{"compound": "D022 NbPd3", "system": "(100) slab, 3.9 Å thick layer", "method": "GGA-PBE", "remark": "doubtful: it includes the strain energy of another functional's geometry", "surface energy [J/m²]": 1.93}
{"compound": "trigonal ordered In0.5Ga0.5Se0.5Te0.5", "space_group": "P3m1, #156", "system": "free-standing 2D crystal, 3 monolayers", "method": "HSE06@PBE", "remark": "doubtful", "ionization potential [eV]": 5.60}
{"compound": "trigonal BGaN2", "space_group": "P3m1, #156", "system": "neutral point defect V_{B}, 36-atom supercell", "method": "TPSS", "remark": "doubtful: the moment doesn't fit the electron count, so bands are partly filled on this k-mesh", "theoretical widest gap near the Fermi level [eV]": 2.809, "theoretical gap between filled and empty levels [eV]": 0.000}
{"compound": "orthorhombic ordered In0.5Ga0.5S", "space_group": "Pmn21, #31", "system": "(100) slab, 7.5 Å thick layer", "method": "GGA-PBEsol", "distance between the film's outermost nuclei [Å]": 6.213}
{"compound": "MnP-type palladium monogermanide", "space_group": "Pnma, #62", "system": "(001) slab, 12.4 Å thick layer", "method": "PET-OMAD-S (machine-learned potential)", "surface energy [J/m²]": 1.31}
{"compound": "rhombohedral ordered InTe0.5Se0.5", "space_group": "R3m, #160", "system": "free-standing 2D crystal, 1L", "method": "HSE06@PBE", "remark": "doubtful", "electron affinity [eV]": 3.87}
{"compound": "hexagonal CCs2GeS", "space_group": "P-6m2, #187", "method": "PET-OMAD-S (machine-learned potential)", "bulk modulus [GPa]": 32}
{"compound": "orthorhombic Al5Mo3", "space_group": "Pmmm, #47", "method": "GGA-PBEsol", "lattice constant a [Å]": 3.571, "lattice constant b [Å]": 4.128, "lattice constant c [Å]": 8.086}
{"compound": "cubic mercury(II) telluride", "space_group": "F-43m, #216", "system": "(110) slab, 7.0 Å thick layer", "measured": "bulk HgTe (F-43m): band gap 0 eV (a semimetal, at an unstated temperature)", "method": "GGA-PBEsol", "theoretical band gap [eV]": 0.75}
{"compound": "MgZr3", "space_group": "Pm-3m", "system": "(111) surface, 7.7 Å film", "method": "GGA-PBE", "work function [eV]": 4.05}
{"compound": "chalcopyrite In0.5Ga0.5Sb", "method": "PBE+D3(BJ)", "volume [Å³ per atom]": 32.1}
{"compound": "ZnCd2Se2Te", "space_group": "P3m1", "method": "HSE06@PBE", "theoretical widest gap near the Fermi level [eV]": 1.315, "theoretical gap between filled and empty levels [eV]": 1.315}